Simulation summary

r²SCAN run on ordered Ge0.25Si0.75 in P-3m1, #164 (remark: without LO-TO splitting) finished: highest-frequency Γ mode without LO–TO splitting = 500 1/cm [experiment: Ge0.25Si0.75 (diamond-type random alloy, Fd-3m): highest zone-centre phonon 502 cm⁻¹ (film, 300 K, Raman scattering)]
r²SCAN run on MgPd5Se in P4/mmm, on the lattice of MgPd5Te finished: mean nearest-neighbour (NN) spacing = 2.673 angstrom, mean Se-site bond distance (CN = 8) = 2.604 angstrom